cubic Zr₆Ru₇Al₁₆ [Fm3̄m] | r2SCAN meta-GGA | volume per atom 16 Å³/atom
orthorhombic calcium bismuth tantalate | r2SCAN meta-GGA | volume per atom 13 Å³/atom; vs measured: volume = 13.21 Å³/atom (diffraction)
CrO(PO4) [Pnma] | r²SCAN+rVV10 | volume per atom 12 Å³/atom
Mn3Pd20P6 [Fm-3m] | r2SCAN meta-GGA | volume per atom 15 Å³/atom
pyrite-type magnesium ditelluride | r²SCAN+rVV10 | volume per atom 29 Å³/atom; vs measured: volume = 28.89 Å³/atom (diffraction)
hexagonal NbSn [P6₃/mmc] | r2SCAN meta-GGA | volume per atom 23 Å³/atom
Fe4CoGe [P4/mmm] | DFT (PBEsol) | volume per atom 11 Å³/atom
cubic zirconium [Fm3̄m] | r2SCAN meta-GGA | volume per atom 23 Å³/atom; vs measured: Zr (Im-3m): volume = 23.72 Å³/atom (diffraction)
cubic ordered Mg₀.₇₅Zn₀.₂₅Se [P4̄3m] | r²SCANh | volume per atom 25 Å³/atom
Ba3Pd4Sb4 [C2/m] | r2SCAN meta-GGA | volume per atom 28 Å³/atom
rhombohedral magnesium thiogallate [R3̄m] | r²SCAN+rVV10 | volume per atom 21 Å³/atom; vs measured: MgGa2S4 (C2/c): volume = 20.81 Å³/atom (diffraction)
monoclinic Zr₅N₆ [C2/m] | DFT (PBEsol) | volume per atom 13 Å³/atom
rhombohedral calcium stannate [R3̄] | r²SCANh | volume per atom 13 Å³/atom; vs measured: volume = 13.29 Å³/atom (diffraction)
tetragonal Fe₄Al₃Si [I4/mmm] | r2SCAN meta-GGA | volume per atom 12 Å³/atom
rhombohedral Sc₄HfN₄ [R3̄m] | r2SCAN meta-GGA | volume per atom 13 Å³/atom
hexagonal Sc₅Sn₃ [P6₃/mcm] | r2SCAN meta-GGA | volume per atom 23 Å³/atom; vs measured: volume = 22.85 Å³/atom (diffraction)
hexagonal aluminum diboride [P6/mmm] | r2SCAN meta-GGA | volume per atom 8 Å³/atom
rhombohedral MgGa₁₀O₁₆ [R3m] | r2SCAN meta-GGA | volume per atom 10 Å³/atom
orthorhombic KAg₂SbSe₄ [Ama2] | r²SCAN+rVV10 | volume per atom 28 Å³/atom
hexagonal Ru₃Ir [P6₃/mmc] | r2SCAN meta-GGA | volume per atom 14 Å³/atom
cubic chromium [Im3̄m], no spin | r2SCAN meta-GGA | volume per atom 11 Å³/atom; vs measured: Cr (Im-3m): volume = 11.99 Å³/atom (diffraction)
tetragonal ordered Mg₀.₂Zn₀.₈Te [I4̄m2] | r²SCAN+rVV10 | volume per atom 29 Å³/atom
zinc-blende boron phosphide [F4̄3m] | r2SCAN meta-GGA | volume per atom 12 Å³/atom; vs measured: volume = 11.68 Å³/atom (diffraction)
3R-molybdenum ditelluride | r²SCAN+rVV10 | volume per atom 26 Å³/atom; vs measured: MoTe2 (P63/mmc): volume = 24.96 Å³/atom (diffraction)